Simulation summary

| compound | symmetry | functional | remark | calculated band-gap energy [eV] | experimental value |
|---|---|---|---|---|---|
| Ni3Fe2 | No. 65 | r²SCAN | - | 0.00 | - |
| Cd2HgY3Cs3Se9 | No. 63 | HSE | - | 2.83 | - |
| PbSr6O8 | No. 225 | HSE | - | 2.95 | - |
| BeAg2SiSe4 | No. 82 | HSE | - | 2.45 | - |
| Sc3BO6 | No. 36 | r2SCAN+rVV10 | - | 4.30 | - |
| Zr16PtAs15 | Im-3m | r²SCAN | - | 0.00 | - |
| Ge2Se3 | No. 166 | HSE | - | 0.00 | Ge2Se3 (amorphous): optical gap 1.8 eV |
| TcAl15C8 | P3m1 | HSE | - | 0.00 | - |
| Dy2PbTe4 | No. 62 | HSE | 4f levels left out | 1.53 | - |
| Au16PdY15 | No. 225 | r²SCAN | - | 0.00 | - |
| CaCd2P2 | P-3m1 | DD-RSH-CAM with spin-orbit coupling | - | 1.57 | band gap 1.58 eV (powder, photoluminescence) |
| In15AuSe16S8 | No. 8 | r2SCAN+rVV10 | - | 0.47 | - |
| Ta4Ra5O15 | No. 164 | DD-r2SCANH with spin-orbit coupling | - | 5.30 | - |
| Y3WP4O16 | No. 1 | HSE | - | 3.66 | - |
| CdSbP | No. 33 | HSE | - | 1.06 | - |
| ZnCuAgGeTe4 | No. 82 | r²SCAN | - | 0.42 | - |
| CuAgS | No. 63 | HSEsol | - | 1.14 | CuAgS (room-temperature orthorhombic (beta), Cmc21): band gap 0.9 eV (optical diffuse reflectance) |
| Sn4ScSr23O32 | No. 65 | r2SCANh | - | 0.00 | - |
| CuAg2AsSe4 | No. 121 | HSE | - | 0.05 | - |
| Si2Te | No. 139 | HSE | - | 0.00 | - |
| AlInP2 | No. 115 | HSE | - | 2.27 | Al0.5In0.5P (alloy, F-43m): smallest direct gap 2.61 eV (film, 6e+17 carriers per cm³, p-type cladding layer in laser structure, photoreflectance) |
| Al2Mg2S5 | No. 164 | HSE | - | 2.94 | - |
| ZnKAs | No. 129 | G0W0 with spin-orbit coupling | - | 0.91 | - |
| LiSbF4 | P213 | G0W0 with spin-orbit coupling | - | 8.54 | - |